Simulation summary

crystal & symmetry & case & experiment & functional & remark & result \\
\hline
BrCl & Cmcm & ε_biax = +1% in the (100) plane & - & r²SCAN+D3(BJ) & doubtful: it relaxed to a cell whose proportions differ from the given one's by over 8%; without LO-TO splitting & highest zone-center phonon 278 cm⁻¹ \\
Sc4Ga3N7 & R3m & - & - & vdW-DF3-opt2 & doubtful: it includes the strain energy of another functional's geometry & formation energy -1.28 eV per atom \\
BeHg4S4Se & R3m & - & - & MS1 & doubtful: it includes the strain energy of another functional's geometry & formation energy -0.23 eV per atom \\
K2PdO3 & C2/m & - & - & DFT (LDA) & - & calculated band gap 0.57 eV \\
HfVW & P3m1 & - & - & MACE-MPA-0 (machine-learned potential) & - & lowest optical phonon at the zone centre (negative if imaginary) 112.4 cm⁻¹ \\
Sc2NbSi2 & P4/mbm & - & - & r²SCAN+SOC & - & volume 17.9 Å³ per atom \\
Hf2GeN & P6_3/mmc & - & - & hybrid DFT (HSE06) & without LO-TO splitting & highest zone-center phonon 543 cm⁻¹ \\
NaVTe3 & C222_1 & - & - & DFT-PBEsol & - & volume 27.7 Å³ per atom \\
orthorhombic tridymite (SiO2) & C222_1 & -3% strain applied along the [001] axis & unstrained SiO2 (rutile (stishovite), P42/mnm): highest zone-centre phonon = 967 cm⁻¹ (Raman scattering) & DFT (r2SCAN) & without LO-TO splitting & highest zone-center phonon 1268 cm⁻¹ \\
AlB2N3 & P3m1 & at 5 GPa & - & DFT-PBEsol & - & calculated smallest direct gap 4.005 eV \\
ordered In0.75Ga0.25As & P-4m2 & ε_biax = +0.75% in the (110) plane & - & DFT-PBEsol & without LO-TO splitting & highest zone-center phonon 240 cm⁻¹ \\
Au2AlGaS4 & I-4 & - & - & r²SCAN+rVV10 & - & formation energy -0.62 eV per atom \\
HgPbS2 & P-4m2 & pressurized to 1.5 GPa & - & N12 & - & calculated band gap 0.68 eV \\
PtGeS & P2_13 & - & - & AM05 & - & hole mass (harmonic mean over directions) 0.332 m_e \\
V6Mo3ZnRu2 & Immm & - & - & MACE-MPA-0 (machine-learned potential) & - & formation energy -0.17 eV per atom \\
CaGeO3 perovskite & Pnma & ε_biax = -2.25% in the (100) plane & CaGeO3 (perovskite, Pnma): static permittivity = 25 (approximate, decompressed high-pressure phase, infrared reflectivity) & DFT-PBEsol & - & static dielectric constant 16.7 \\
CdZn3Se3Te & Pmm2 & +2.4% strain applied along the [010] axis & - & PET-OMat-S (machine-learned potential) & - & volume 26.9 Å³ per atom \\
Fe2Co3Sn & P-3m1 & - & - & vdW-DF-cx & - & magnetic moment 1.67 μB per atom \\
SrP2O6 & C2/m & - & - & PET-MAD-S 1.6 (machine-learned potential) & without LO-TO splitting & highest zone-center phonon 1025 cm⁻¹ \\
BiInSb2Te6 & Imm2 & - & - & SevenNet-l3i5 (machine-learned potential) & - & formation energy -0.11 eV per atom \\
Rh2ZnGa & P4/mmm & - & - & HSE12s & without LO-TO splitting & highest zone-center phonon 241 cm⁻¹ \\
MgGa2SiN4 & I-42m & +3% biaxial strain in the (001) plane, other dimensions held & - & DFT (r2SCAN) & - & calculated band gap 2.79 eV \\
In2N & P6_3mc & - & - & DFT-PBEsol & without LO-TO splitting & highest zone-center phonon 284 cm⁻¹ \\
ScZn2NiB & P4/mmm & - & - & DFT (r2SCAN) & - & volume 13.4 Å³ per atom \\
CrAuTe4 & P2/m & - & - & optPBE-vdW & not the ground state & formation energy -0.13 eV per atom \\
Li3Tl & Fm-3m & +1% biaxial strain in (111), no Poisson relaxation & - & SCAN & - & density of states within about 0.2 eV of the Fermi level 0.366 states/eV per atom; mean Fermi velocity 8.965 10⁵ m/s; energy relative to the unstrained cell 0.636 meV/atom; mean in-plane stress, positive in tension 0.672 GPa \\
Au3Cd2 & I4/mmm & - & - & mBEEF & - & density of states within about 0.2 eV of the Fermi level 0.255 states/eV per atom \\
SrBi2In2O7 & R32 & - & - & DFT-PBEsol & without LO-TO splitting & highest zone-center phonon 746 cm⁻¹ \\
Hf2ZrTiSe8 & P3m1 & - & - & HSE06+D3(BJ) & - & calculated smallest direct gap 0.647 eV \\
CaAuF5 & P-1 & ε_biax = +0.5% in the (001) plane & - & DFT (r2SCAN) & - & energy relative to the unstrained cell 0.156 meV/atom; mean in-plane stress, positive in tension 0.298 GPa \\
TaRu2In & Fm-3m & - & - & DFT (r2SCAN) & - & density of states within about 0.2 eV of the Fermi level 0.128 states/eV per atom \\
PdNiIn2 & Fm-3m & - & - & DFT-PBEsol & - & volume 16.1 Å³ per atom \\